Simulation summary

We ran PET-OMAD-S (machine-learned potential) on ordered ScGa0.5Al0.5 (space group No. 65) and found that its volume is 18.5 Å³/atom.
When Ni2Ge (space group P63/mmc) (+2% biaxial strain in the (0001) plane) is calculated with PBE, the volume is 12.2 Å³/atom.
When FeCoPtNi intermetallic (space group No. 47) (under uniaxial strain of -0.75% in the [010] direction) is calculated with PBEsol, the volume is 12.0 Å³/atom.
We ran PBEsol on Hg2AsI (space group R3m) and found that its volume is 33.4 Å³/atom.
We ran r²SCAN on hcp aluminum (space group No. 194) ((0001) biaxial strain, ε = +0.5%) and found that its volume is 16.0 Å³/atom. Experiment gives unstrained Al (Fm-3m) a volume of 16.41 Å³/atom (diffraction).
We ran TPSS on AlB3N4 (space group No. 215) and found that its volume is 7.1 Å³/atom.
We ran LDA on Cd3Se2Te (space group No. 156) ((0001) biaxial strain, ε = +1%) and found that its volume is 29.8 Å³/atom.
When NbSiC2 (space group P3m1) (-1.5% uniaxial strain along [1-100]) is calculated with CHGNet 0.3.0 (machine-learned potential), the volume is 12.2 Å³/atom.
We ran PBE on B2 TiZn (space group Pm-3m) (+1.6% biaxial strain in the (001) plane) and found that its volume is 15.7 Å³/atom.
When bismuth telluride (Bi8Te9) (space group No. 166) is calculated with r2SCAN+D3(BJ), the volume is 34.9 Å³/atom. In experiments on it, the volume is 34.02 Å³/atom (diffraction).
When Li3Al2Bi2 intermetallic (space group No. 12) ((010) biaxial strain, ε = +1%) is calculated with PBEsol, the volume is 23.2 Å³/atom.
When zinc silicon nitride (space group No. 160) ((0001) biaxial strain, ε = +2.4%) is calculated with PBEsol, the volume is 10.8 Å³/atom.
We ran rigid-ion Morse (force field) on ordered Sr0.875Ca0.125ZrO3 (space group No. 221) and found that its volume is 14.3 Å³/atom.
When Hg5SSe2Te2 (space group R3m) is calculated with PET-OMAD-S (machine-learned potential), the volume is 30.4 Å³/atom.
When Co5CuSn2 intermetallic (space group No. 25) is calculated with MACE-MPA-0 (machine-learned potential), the volume is 13.2 Å³/atom.
We ran PBEsol on copper aluminum chromium sulfide (CuAlCr4S8) (space group No. 216) ((111) biaxial strain, ε = +2%) and found that its volume is 17.3 Å³/atom.
We ran PBE on Hf2CSi (space group R-3m) (at 8 GPa) and found that its volume is 14.9 Å³/atom.
When magnesium zinc oxide (MgZn6O7) (space group No. 8) ((001) biaxial strain, ε = +1%) is calculated with SevenNet-0 (machine-learned potential), the volume is 12.5 Å³/atom.
When gamma-copper(I) bromide (space group No. 216) is calculated with PET-OMat-S (machine-learned potential), the volume is 23.2 Å³/atom. When it is measured, the volume is 23.03 Å³/atom (diffraction).
We ran PBEsol on Al2In4PSb5 (space group No. 156) and found that its volume is 31.1 Å³/atom.
We ran MACE-MPA-0 (machine-learned potential) on IrRhPd2 intermetallic (space group No. 12) (under uniaxial strain of -2% in the [001] direction) and found that its volume is 14.6 Å³/atom.
We ran PBE+D3(BJ) on ordered Mo0.5W0.5STe (space group No. 187) ((0001) biaxial strain, ε = -0.75%) and found that its volume is 20.2 Å³/atom.
We ran PBE on sulfur (space group No. 65) and found that its volume is 17.1 Å³/atom. Experimentally, S (Fddd) has a volume of 25.52 Å³/atom (diffraction).
When rubidium potassium chromium fluoride (RbK2CrF6) (space group No. 225) is calculated with PBE+U, the volume is 19.1 Å³/atom.
When GePbSSe (space group No. 6) ((001) biaxial strain, ε = -1.2%) is calculated with rev-vdW-DF2, the volume is 24.7 Å³/atom.
When PtSiCSn (space group P3m1) (at 12 GPa) is calculated with PBE, the volume is 15.3 Å³/atom.
We ran vdW-DF-C09 on ordered KTa0.5Nb0.5O3 (space group No. 99) ((001) biaxial strain, ε = -2%) and found that its volume is 12.5 Å³/atom.
We ran MACE-MPA-0 (machine-learned potential) on AsSiTa (space group No. 129) and found that its volume is 16.2 Å³/atom. In the lab, AsSiTa (P4/nmm) shows a volume of 16.03 Å³/atom (diffraction).
We ran PBEsol on ordered MgS0.6Se0.2Te0.2 (space group No. 160) and found that its volume is 25.2 Å³/atom.
When LaO12Sb5 (space group No. 166) ((0001) biaxial strain, ε = +1.5%) is calculated with PET-OMat-S (machine-learned potential), the volume is 15.0 Å³/atom. When unstrained LaO12Sb5 (R-3m) is measured, the volume is 13.96 Å³/atom (293 K, diffraction).
We ran r²SCAN on ordered Cd0.4Zn0.6O (space group No. 44) and found that its volume is 13.5 Å³/atom.
We ran PBE on titanium tantalum silicide (TiTaSi4) (space group No. 22) ((001) biaxial strain, ε = -3%) and found that its volume is 13.8 Å³/atom.